DFT results

[DFT-PBEsol] AgCu5 (Pmmm): N(E) within ~0.2 eV of EF = 0.290 states/eV per atom
[PET-OMAD-S+D3(BJ) (machine-learned potential)] GeTiO4 (P21/c): cell volume per atom = 10 Å^3/atom
[HISS] La4SnSe3 (#139): cell volume per atom = 30 Å^3/atom
[DFT-HSE06] BaLa2Cu (#99): bulk modulus B0 = 22 GPa
[SevenNet-l3i5 (machine-learned potential)] ZrPdAl (#74): cell volume per atom = 17 Å^3/atom
[DFT-HSE06] Zr2PtPdGe2 (P-6m2): theoretical Eg = 0.0 eV
[DFT-PBEsol] SrPdP (#194): cell volume per atom = 21 Å^3/atom
[DFT-HSE06] ZrTiGe2Sb2 (#99): N(E) within ~0.2 eV of EF = 0.319 states/eV per atom
[rVV10] Hg3Sb2AsP3 (#8): N(E) within ~0.4 eV of EF = 0.111 states/eV per atom, ω_max(Γ) of the simulation cell = 355.7 cm⁻¹, energy of mixing ΔE_mix (reference states: HgAsP and HgSbP, both in space group R3m) = 3.389 meV per atom
[DFT (LDA)] AlSCl (#156), uniaxial [1-100] strain of +1.5%: lowest zone-center optical phonon frequency (negative if imaginary) = 68.17 cm⁻¹
[DFT-HSE06] Ba9Te2Se (#12): formation energy = -1.0 eV/atom
[DFT (LDA)] Sr3AsBr3 (Pm-3m) (remark: doubtful): static εr = 11
[PET-OMAD-S (machine-learned potential)] NbAl (Cmmm): Hill shear modulus = 58.39 GPa, isotropic Young's modulus in the Voigt–Reuss–Hill (VRH) scheme = 154.3 GPa, Poisson's ratio (Hill) = 0.321, longitudinal wave speed cL in a polycrystal = 6.050 km s⁻¹, shear sound speed (polycrystalline) = 3.104 km s⁻¹, θD from elastic constants = 407.2 K
[DFT-PBEsol] ZnTi (#129): phonon resistivity ρph perpendicular to c at room temperature = 26.20 micro-ohm cm, ρc (phonon-limited, 300 K) = 48.39 micro-ohm cm, EPC constant λ = 0.588, electron mean free path (EMFP) at room temperature = 5.018 nm
[DFT-r2SCAN] FeCo2Mg4 (I4/mmm) (remark: doubtful: it relaxed to a cell whose proportions differ from the given one's by over 8%): lowest zone-center optical phonon frequency (negative if imaginary) = -71.09 cm⁻¹
[SevenNet-0 (machine-learned potential)] AgAlSe2 (#115): cell volume per atom = 25 Å^3/atom [experiment: AgAlSe2 (I-42d): volume 23.83 Å³/atom (diffraction)]
[DFT-r2SCAN] GaAlAs2Sb4 (#8): formation energy = 0.0 eV/atom
[DFT-PBEsol] Ba4BiTaO8 (#65): cell volume per atom = 17 Å^3/atom
[DFT-r2SCAN] ZrGe2 (#180): lowest zone-center optical phonon frequency (negative if imaginary) = 100.2 cm⁻¹
[DFT-HSE06] In4NAs3 (#38), keeping the In4NP3 lattice: theoretical Eg = 0.0 eV
[DFT-HSE06] Sr2TiGeO6 (#225): theoretical Eg = 4.5 eV
[r2SCAN+D3(BJ)-ATM] HfSi2Ge3N8 (#12): formation energy = -0.6 eV/atom
[r2SCAN+rVV10] LaCN2Cl (#11): formation energy = -1.5 eV/atom
[BEEF-vdW] AuFeO2 (#166): N(E) within ~0.2 eV of EF = 0.691 states/eV per atom, mean Fermi speed = 1.515 10⁵ m/s, spin polarization near EF = -32.79 %, largest single-site spin moment (m_max) = 3.942 Bohr magnetons